First-principles data

Compound  Space group  Case  observed  Theory  Remark  Result
Ga3Al3P4As2  P3m1  -  -  DFT-r2SCAN  -  harmonic mean of the directional hole effective masses 0.281 m_0
tantalum niobium molybdenum phosphide (Ta2NbMoP4)  Pmm2  -  -  DFT-PBEsol  -  Debye temperature from elastic constants 509.4 K
Cs2Hg2Br2ICl3  Pm  -  -  DFT-PBEsol  -  maximum phonon frequency at Γ (simulation cell) 236.4 1/cm
iridium nitride (Ir4N)  Pm-3m  at the lattice parameters of Co4N  -  SevenNet-l3i5 (machine-learned potential)  without LO-TO splitting  top zone-centre optical mode 1027 1/cm
spinel Sc2CdSe4  -  -  -  TM  doubtful: it includes the strain energy of another functional's geometry  ΔHf -1.41 eV atom⁻¹
C15 TaV2  Fd-3m  -1% uniaxial strain along [110]  -  DFT-PBEsol  -  wavenumber of the lowest-lying optical phonon at the Brillouin zone centre (negative if imaginary) 155.3 1/cm
lithium ruthenium bromide (LiRuBr6)  R-3  -  -  DFT-PBEsol  not the ground state  magnetic moment 0.10 Bohr magnetons per atom
Ti-Ir-Al compound TiIr4Al5  P4/mmm  -  -  OFR2  -  ΔHf -0.85 eV atom⁻¹
Ta-Mo compound Ta7Mo  P4/mmm  -  -  optB88-vdW  -  average volume per atom 17.8 Å³ per atom
zirconium germanide (Zr3Ge)  Pm-3m  -  -  vdW-DF-C09  doubtful: it includes the strain energy of another functional's geometry  ΔHf -0.43 eV atom⁻¹
aluminum vanadium oxide (AlVO4)  F-43m  -  -  BLYP  -  conduction-band effective mass 3.57 m_0
iron aluminum gallium boride (Fe4AlGaB4)  C2/m  -  -  WC  -  average DOS within approximately ±0.4 eV of the Fermi level 0.453 states/eV per atom; spin polarization P close to the Fermi level -10.69 %; highest spin magnetic moment among all atomic sites 1.351 μ_B
Hf4Nb4NiPd3  I4mm  -  -  WC  -  average DOS within approximately ±0.4 eV of the Fermi level 0.786 states/eV per atom
indium gallium aluminum phosphide (In2GaAlP4)  I-42m  -  -  DFT-PBEsol  -  average volume per atom 22.7 Å³ per atom
iron oxide (FeO)  Cmcm  -  -  DFT-PBEsol  -  magnetic moment 0.00 Bohr magnetons per atom
CaAuZn2Si  I4mm  -  -  DFT-r2SCAN  -  volumetric mass density 7.048 g cm⁻³; mean NN distance 2.602 Å; cell parameter a 4.126 Å; lattice parameter c 10.96 Å; average Si-site bond length (5 nearest neighbors) 2.474 Å
zinc copper silicide (ZnCu6Si)  P-6m2  -  -  PET-MAD-S 1.6 (machine-learned potential)  -  shear modulus (VRH average) 61.85 GPa; E_VRH 161.3 GPa; C11 222.1 GPa; C12 108.2 GPa; C13 79.63 GPa; C33 255.6 GPa
indium gallium telluride (InGaTe)  P3m1  under uniaxial strain of +1% in the [0001] direction  -  DFT-r2SCAN  -  cell parameter a 4.210 Å; lattice parameter c 5.379 Å; volumetric mass density 6.279 g cm⁻³; mean NN distance 2.940 Å; d_min(In–first shell) 3.004 Å; longest center-to-vertex distance in the In coordination polyhedron 3.158 Å
BaSrZnTeO6  Cm  -  -  RS-DDH  -  calculated band gap 3.59 eV
wurtz-stannite Cu2CdSiS4  -  under uniaxial strain of -1.5% in the [010] direction  unstrained Cu2CdSiS4 (Pmn21): optical gap = 2.52 eV (at an unstated temperature, by diffuse reflectance spectroscopy)  GW (G0W0@r2SCAN)  doubtful: the differences between the cells may be largely numerical noise or rounding  calculated band gap 1.88 eV
Ca-Mg-Au compound CaMgAu2  P4/mmm  -  -  WC  -  average DOS within approximately ±0.2 eV of the Fermi level 0.405 states/eV per atom; mean Fermi velocity ⟨vF⟩ 8.218 10⁵ m/s
FeAsS  P21/c  at 1.5 GPa  -  DFT-r2SCAN  -  longest center-to-vertex distance in the Fe coordination polyhedron 2.662 Å; relative volume variation -0.947 %
calcium gallium hydride (CaGaH5)  P21  +2% (001) biaxial strain  -  DFT-PBEsol  without LO-TO splitting  top zone-centre optical mode 1899 1/cm
titanium indium nitride (Ti3InN)  Pm-3m  under uniaxial strain of +1.5% in the [001] direction  -  DFT-r2SCAN  -  calculated band gap 0.00 eV